PdCu2Si in Amm2, orthorhombic / PET-OMat-S (machine-learned potential) / E_f -0.21 eV per atom
SrGe4Se4S in Immm / PBEsol (remark: doubtful) / harmonic mean of the directional hole effective masses 0.089 m_0
Ag2MoBr6 in R-3, rhombohedral / HSEsol / magnetization M 0.22 μ_B/atom
Ga3SbAs2 in I-4m2, tetragonal / r2SCAN (remark: without LO-TO splitting) / top zone-centre optical mode 256 cm-1
Ti5Al in Cmmm / PBEsol (remark: doubtful: the average over energy may be far from the value at the Fermi level itself, and can even change the other way) / mean density of states in a window of roughly ±0.2 eV centred on EF 1.260 states/eV per atom
In2GaP2As in Immm, orthorhombic, at 20 GPa / PET-OMat-S (machine-learned potential) / mean atomic volume 17.2 A^3/atom
BaAg2As2 in I4/mmm / HSE06 / theoretical energy gap 0.00 eV
In6P4AsSb in P3m1, trigonal / PET-OMat-S (machine-learned potential) / mean atomic volume 28.5 A^3/atom
Mn2Fe3Al4 in P-3m1, at 12 GPa / vdW-DF-cx / magnetization M 1.01 μ_B/atom
SnPt4S7Se3 in P3m1, trigonal / r²SCAN+D3(BJ) / cell parameter a 3.621 Å / length of lattice vector c 26.55 Å / density 7.492 g/cm^3 / mean nearest-neighbor separation 2.454 Å / shortest Se nearest-neighbour distance 2.481 Å / longest Se–neighbour distance in the first coordination sphere 2.651 Å
CH3N3O2Se in P-1, triclinic, at 4 GPa / HSE06+D3(BJ) / theoretical minimum direct band gap 5.000 eV
WMo3Se3Te5 in P3m1, trigonal / HSEsol / theoretical energy gap 0.52 eV
CsKNa2Mg4P4 in I4mm, tetragonal / r2SCAN / E_f -0.74 eV per atom
Pt5RuZn4 in P4/mmm, tetragonal / PBEsol / mean density of states in a window of roughly ±0.2 eV centred on EF 0.540 states/eV per atom
Pb2CdSSe2 in I4mm / LDA / mean density of states in a window of roughly ±0.2 eV centred on EF 0.080 states/eV per atom
CsHBr2 in I4/mcm, tetragonal, [110]–[001] shear strain: +1.5% / HSE06 / theoretical energy gap 5.66 eV
CSe2 in Cmce, orthorhombic / HSE06 (remark: doubtful: it includes the strain energy of another functional's geometry) / total-energy difference E − E_P42/mnm -7.80 meV atom⁻¹
Zn4Sn3SiAs8 in C2, monoclinic / r2SCAN / average of the 4 shortest interatomic distances from the Sn site 2.640 Å
Ag3TiF7 in R3m, rhombohedral / r2SCAN / photon energy at which the absorption coefficient reaches 10 μm⁻¹ 2.773 eV / R at 589 nm 12.09 % / refractive index n (λ = 589 nm) 2.065 / k (589 nm) 0.031 / refractive index n (λ = 193 nm) 1.883 / k (193 nm) 0.449
LuNiPb in P63mc, hexagonal / r2SCAN / mean atomic volume 20.6 A^3/atom
Co2FeSi in Fm-3m, cubic, [001]–[110] shear strain: +1.8% / PBEsol / theoretical energy gap 0.00 eV
MoW2Se3Te3 in P3m1, trigonal, at 1 GPa / optB88-vdW / mean density of states in a window of roughly ±0.2 eV centred on EF 0.377 states/eV per atom
SrPdSn2 in Cmcm, orthorhombic / rev-vdW-DF2 / theoretical energy gap 0.00 eV
ScHOSe in P21/m, monoclinic / MS2 / average electron effective mass 1.30 m_0
Li2MgI4 in Cmmm / PBEsol+D3(BJ) (remark: doubtful) / harmonic mean of the directional hole effective masses 0.734 m_0
ScZnAlSn in Pmmm, orthorhombic / SevenNet-l3i5 (machine-learned potential) / lowest ω_opt(Γ) (< 0 if imaginary) 80.64 cm-1
ordered Cd0.25Hg0.75Te in Amm2, orthorhombic / r2SCAN / E_f -0.28 eV per atom
ScTaO4 in Cmmm, orthorhombic, uniaxially strained by +1% along [010] / PBEsol / strain energy 0.878 meV atom⁻¹ / axial stress under uniaxial loading (tensile positive) 2.711 GPa
C26H16Te2 in P21/c, monoclinic / HSE06+D3 / average of the 2 shortest interatomic distances from the Te site 2.074 Å
AsCl3 in R-3, at 4 GPa / TASK / theoretical minimum direct band gap 4.575 eV
In6AlP7 in R3m, rhombohedral / r2SCAN / harmonic mean of the directional hole effective masses 0.216 m_0
orpiment (As2S3) in P21/c, -1.2% uniaxial strain along [001] / r²SCAN+D3(BJ) / cell parameter a 4.306 Å / b-axis length 9.638 Å / length of lattice vector c 12.03 Å / density 3.481 g/cm^3 / mean nearest-neighbor separation 2.263 Å / shortest S nearest-neighbour distance 2.250 Å [lab value: As2S3 (monoclinic alpha (orpiment), P21/c): a = 4.263, b = 9.606, c = 12.184 Å (300 K, P21/c setting, synchrotron powder XRD, on the paper's own axes); unstrained As2S3 (orpiment, P21/c): density 3.49 g/cm³ (from X-ray cell)]